First-principles data

BaSrTi<sub>2</sub>S<sub>6</sub> in P-6m2, hexagonal
functional: PBE
formation energy: -1.60 eV/atom

CaMnSi in P4/nmm, tetragonal, ε_[001] = +0.75%, uniaxial
functional: PBE
magnetic moment per atom: 0.66 μB per atom

CoNi<sub>2</sub>CuAl<sub>4</sub> in Pmmm, orthorhombic, ε_[001] = -1.5%, uniaxial
functional: PBEsol
longest Co bond length in the first coordination shell: 2.475 Å

SnSi4 in R3m
functional: PBEsol
calculated energy gap: 0.00 eV

Ga<sub>4</sub>PAs<sub>2</sub>Sb in Pm, monoclinic
functional: r²SCAN
average electron effective mass: 0.04 m0

TiMoCo6 in P-6m2
functional: MACE-MPA-0 (machine-learned potential)
second-order elastic constant C<sub>44</sub>: 69.73 GPa
Poisson's ratio (Hill): 0.301
v<sub>L</sub> (polycrystal): 5.981 km s⁻¹
v<sub>t</sub> (polycrystal): 3.190 km s⁻¹
Debye temperature (elastic): 468.1 K

SnZnS2 in P-6m2
functional: rVV10
calculated lowest direct band-gap energy E<sub>dir</sub>: 0.471 eV

Ag
functional: r²SCAN
average electron speed at the Fermi level: 14.68 10⁵ m/s
free-carrier plasma energy averaged over all directions: 9.327 eV
bulk resistivity × MFP, directional mean: 8.505 10⁻¹⁶ Ω m²
experiment: plasma energy = 9.17 eV (Drude fit to measured dielectric function)

C15 ScAl<sub>2</sub> in Fd-3m, cubic
functional: MACE-MPA-0 (machine-learned potential)
VRH shear modulus G: 69.43 GPa
isotropic Young's modulus in the Voigt–Reuss–Hill (VRH) scheme: 168.5 GPa
second-order elastic constant C<sub>11</sub>: 192.5 GPa
second-order elastic constant C<sub>12</sub>: 50.74 GPa
second-order elastic constant C<sub>44</sub>: 68.49 GPa
Poisson's ratio (Hill): 0.213

SnS, sheet
functional: PBEsol
VBM depth below vacuum: 4.46 eV

TaMoCuAl5 in P4/mmm
functional: LDA
remark: doubtful: it includes the strain energy of another functional's geometry
formation energy: -0.24 eV/atom

Li<sub>4</sub>NbO<sub>4</sub> in I4/m, tetragonal
functional: BLYP
N(E) within ~0.2 eV of E<sub>F</sub>: 0.030 states/eV per atom

Cd<sub>6</sub>S<sub>3</sub>SeTe<sub>2</sub> in P3m1, trigonal
functional: PBE+D3(BJ)
remark: doubtful: it includes the strain energy of another functional's geometry
formation energy: -0.58 eV/atom

In<sub>2</sub>BAs<sub>3</sub> in P3m1, trigonal
functional: PET-OMAD-S (machine-learned potential)
cell volume per atom: 23.2 Å^3/atom

rhombohedral WS<sub>2</sub>, ε<sub>biax</sub> = -4.5% in the (0001) plane
functional: PBE
calculated energy gap: 1.05 eV
experiment: unstrained WS2 (3R, R3m): optical gap = 2.07 eV

PdTe<sub>2</sub> in P-3m1, trigonal, at 6 gigapascals
functional: PBEsol
cell volume per atom: 22.3 Å^3/atom
experiment: PdTe2 (P-3m1) at ambient pressure: volume = 23.90 Å³/atom (113 K, diffraction)

Ge<sub>2</sub>Ga<sub>2</sub>O<sub>5</sub> in P-3m1, trigonal
functional: HSE06
calculated lowest direct band-gap energy E<sub>dir</sub>: 1.841 eV

MgAg in R-3m, rhombohedral
functional: SevenNet-0 (machine-learned potential)
formation energy: -0.14 eV/atom
experiment: MgAg (B2, Pm-3m): formation enthalpy = -37.6 kJ/mol

ordered InAs<sub>0.6</sub>Sb<sub>0.4</sub> in R3m, rhombohedral, using the Ga<sub>5</sub>As<sub>3</sub>Sb<sub>2</sub> cell parameters
functional: PBE
mean nearest-neighbor separation: 2.542 Å
⟨d<sub>NN</sub>⟩ (In site, 4-fold coordination): 2.577 Å

Zr<sub>2</sub>WTiSi<sub>4</sub> in Pm, monoclinic, ε_[100] = -1.6%, uniaxial
functional: SevenNet-l3i5 (machine-learned potential)
cell volume per atom: 16.0 Å^3/atom

ScGe2SbSe5, sheet, -3% biaxial strain in its plane
functional: PBEsol
calculated energy gap: 0.40 eV

Sr2HfPbO6 in Fm-3m
functional: optB88-vdW
remark: doubtful: it includes the strain energy of another functional's geometry
formation energy: -2.88 eV/atom

ThTi2O6 in C2/c, +1% uniaxial strain along [010]
functional: BLYP
remark: doubtful
directional harmonic mean hole mass ⟨1/m<sub>h</sub>*⟩⁻¹: 2.415 m0

fluorite-type SrCl2 in Fm-3m
functional: HSE06@PBE
calculated lowest direct band-gap energy E<sub>dir</sub>: 6.847 eV
experiment: band gap = 7.5 eV (Cl K and L2)